Simulation summary

compound  symmetry  system  functional  remark  result  expt.
Sn₂Si₇C  R3m, #160  -  DFT-r2SCAN  -  electronic density of states near the Fermi level (within about 0.2 eV) 0.093 states/eV per atom  -
Sn₅Si₇  Cm, #8  external pressure of 1.5 GPa  DFT (LDA)  -  electronic density of states near the Fermi level (within about 0.4 eV) 0.136 states/eV per atom  -
FePt₂Pd  P4/mmm, #123  -  DFT-r2SCAN  not the ground state  total magnetic moment per atom 1.03 μB/atom  -
ordered Sn₁.₅Ge₀.₅C  Imm2, #44  -  DFT-HSE06  -  formation energy 0.71 eV atom⁻¹  -
Ir  -  (111) biaxial strain, ε = +1.6%  DFT-PBEsol  -  phonon resistivity ρ_ph perpendicular to c at T = 300 K 4.955 μΩ-cm; ρ_ph(300 K) along c 5.043 μΩ-cm; electron-phonon mass enhancement parameter λ 0.434; 300 K electron mean free path 8.049 nm  unstrained Ir (Fm-3m): resistivity = 5.29 μΩ cm (electrical conductivity), electron–phonon coupling constant = 0.34 (by McMillan's formula, inverted McMillan formula from Tc and the Debye temperature); unstrained Ir (fcc, Fm-3m): resistivity = 5.3 μΩ cm (273 K)
ordered Sn₀.₂₅Ge₀.₇₅Te  Pm3̄m, #221  -  DFT-r2SCAN  doubtful: the cell and its end members may not have kept one structure  enthalpy of mixing ΔH_mix from the Fm3̄m end members SnTe and GeTe 22.19 meV/atom  -
PtNiGeSi  Pmm2, #25  external pressure of 5 GPa  DFT-HSE06  -  computed bandgap energy 0.00 eV  -
RuO2  P42/mnm  +3% biaxial strain in the (110) plane  DFT-r2SCAN  -  volume per atom 10.9 Å3/atom  unstrained RuO2 (P42/mnm): volume = 10.46 Å³/atom (diffraction)
Cu₂CdGeSeTe₃  Cm, #8  (001) biaxial strain, ε = +1.5%  DFT-PBEsol  -  min. optical phonon freq. at Γ (imag. as negative) 41.75 1/cm  -
CdGaAlSTe₂Se  P1, #1  -  DFT-PBEsol  -  hole conductivity effective mass (directional harmonic mean) 0.281 m0; shear modulus (VRH average) 18.81 GPa; Young's modulus (Voigt–Reuss–Hill average) 47.78 GPa; ω_max(Γ) of the simulation cell 399.0 1/cm; enthalpy of mixing ΔH_mix from the P1 end members CdGaAlSSe₃ and CdGaAlSTe₃ 4.705 meV/atom; Poisson's ratio from the Hill-averaged bulk and shear moduli 0.270  -
B₄P₃N  Imm2, #44  (010) biaxial strain, ε = +2%  rVV10  without LO-TO splitting  maximum zone-center phonon frequency (no LO-TO splitting) 1033 1/cm  -
Ti4W5  P-3m1  -  DFT-r2SCAN  without LO-TO splitting  maximum zone-center phonon frequency (no LO-TO splitting) 251 1/cm  -
InGa₃Te₃S  P3m1, #156  (0001) biaxial strain, ε = -1%  HSE06+D3  -  computed bandgap energy 1.44 eV  -
SrAlGaTe4  I222  -  r²SCAN+D3(BJ)  -  hole conductivity effective mass (directional harmonic mean) 0.315 m0; ω_max(Γ) of the simulation cell 327.7 1/cm; enthalpy of mixing ΔH_mix from the I422 end members SrAl₂Te₄ and SrGa₂Te₄ 1.484 meV/atom  -
Ta₆VCr₂Co₃  Immm, #71  -  r²SCAN+rVV10  doubtful  volume per atom 14.5 Å3/atom  -
In₄GaAlNP₅  Cm, #8  -  DFT-r2SCAN  doubtful: the cell and its end members may not have kept one structure  enthalpy of mixing ΔH_mix from the Cm end members In₅AlNP₅ and Ga₅AlNP₅ 58.34 meV/atom  -